Computed values

Al2AsSb [P3m1] | r²SCAN | volume 26 Å³ per atom
BeZnS2 [P3m1], -1.5% biaxial strain in the (0001) plane | PBE | minimum optical phonon frequency ω_min at the Γ point (imaginary modes negative) 109.4 cm⁻¹ | relative permittivity ε_r (electronic contribution, averaged over directions) 5.586
CrLiNaO4 [No. 63] | PBEsol | harmonic mean of the directional hole effective masses 2.893 mₑ
Cd4SnSiO8 [F-43m] | LAK | volume 13 Å³ per atom
nickel monosilicide [No. 194], wurtzite starting geometry | PBE | heat of formation 0.0 eV/atom [measured: NiSi (Pnma): formation enthalpy -89.6 kJ/mol (298 K)]
ordered Sc0.5Ga0.5N [No. 33] | PBE (remark: doubtful) | harmonic mean of the directional hole effective masses 7.138 mₑ
Zn2CaP2 [No. 164], +2% biaxial strain parallel to (0001) | SCAN | electron effective mass 0.32 mₑ
α-silicon nitride, +1.6% biaxial strain parallel to (11-20) | PBE | volume 11 Å³ per atom [measured: unstrained Si3N4 (P31c): volume 10.49 Å³/atom (diffraction)]
vanadium pentasulfide [No. 139], pressurized to 1.5 GPa | MACE-MPA-0 (machine-learned potential) | volume 29 Å³ per atom
AgAu2Zr5Hf [No. 42], +4.5% biaxial strain parallel to (001) | r²SCAN | lattice constant a 4.839 Å | length of lattice vector b 14.49 Å | lattice parameter c 11.06 Å | mass per unit volume 9.733 g/cc | ⟨d_NN⟩ 2.956 Å | shortest center-to-vertex distance in the Ag coordination polyhedron 2.972 Å
CsNiCl3-type cesium cadmium bromide, +2% [11-20] uniaxial strain, lateral dimensions fixed | PBE | elastic strain energy 0.765 meV/atom | uniaxial stress σ (positive in tension) 0.320 GPa
Sr2Mn2GeO7 [P-421m] | PBE+U | heat of formation -2.4 eV/atom
Ru3Al4 [Cm] | MACE-MPA-0 (machine-learned potential) | volume 15 Å³ per atom
Mg3YSi2 [No. 191], pressurized to 0.5 GPa | PBE | volume 21 Å³ per atom
ordered W0.5Mo0.5S2, two-dimensional structure, biaxially strained in plane by +1% | PBE | IP 5.8 eV
stannite-type CZTS, uniaxial [001] strain of -0.8% | r²SCAN | volume 20 Å³ per atom [measured: unstrained Cu2ZnSnS4 (I-4): volume 20.02 Å³/atom (293 K, diffraction)]
hexagonal Gd2O3 [P-3m1] | PBE | max. atomic spin moment m_s 6.772 Bohr magnetons
wurtzite cadmium telluride [No. 186] | r²SCAN | calculated min. direct gap 1.211 eV [measured: CdTe (P63mc): band gap 1.47 eV (film, UV-Vis absorption)]
C54-titanium disilicide, pressurized to 16 GPa | r²SCAN | density of states within about 0.2 eV of the Fermi energy 0.317 states/eV per atom
ordered PbHf0.5Ti0.5O3 [No. 123], pressurized to 15 GPa | MACE-MPA-0 (machine-learned potential) | volume 13 Å³ per atom
L12 Au3Pd [No. 221] | LDA | Fermi velocity averaged over the Fermi surface 8.497 10⁵ m/s
VNb2N3 [Immm] | MACE-MPA-0 (machine-learned potential) | volume 10 Å³ per atom
rock-salt ZrN [Fm-3m] | AM05 | density of states within about 0.2 eV of the Fermi energy 0.324 states/eV per atom | Fermi velocity averaged over the Fermi surface 10.41 10⁵ m/s
ordered Ga0.5In0.5CuO2 [No. 10] | LAK | calculated min. direct gap 0.920 eV
KBe2BO3F2 [R32], at 20 GPa | PBEsol | harmonic mean of the directional hole effective masses 2.070 mₑ
Nowotny–Juza CdLiP | PBEsol | mass per unit volume 4.522 g/cc | ⟨d_NN⟩ 2.617 Å | lattice constant a 6.044 Å | average distance from the Cd site to its 4 nearest neighbors 2.617 Å [measured: a = 6.087 Å (MgAgAs type)]
CuCaSe2 [No. 123] | PBEsol | bulk modulus K 58 GPa
ordered Ge0.5Sn0.5TaC [No. 156], +1% biaxial (0001) strain at constant perpendicular cell length | LDA | density of states within about 0.2 eV of the Fermi energy 0.562 states/eV per atom | elastic strain energy 3.034 meV/atom | mean in-plane stress σ_∥ (positive = tensile) 3.047 GPa
SiGe [I-4m2] | PBEsol | density of states within about 0.2 eV of the Fermi energy 0.360 states/eV per atom
ordered Ge2.5Si0.5N4 [No. 6], applied [010]–[001] shear of +3.6% | HSE06@PBE | calculated min. direct gap 3.712 eV
hcp silver [No. 194] | PBEsol (remark: without LO-TO splitting) | highest optical phonon frequency at Γ 178 cm⁻¹
ZnAl2O4 [Fd-3m], on the lattice of ZnGa2O4 | PBEsol | ⟨d_NN⟩ 1.976 Å | average distance from the Al site to its 6 nearest neighbors 1.969 Å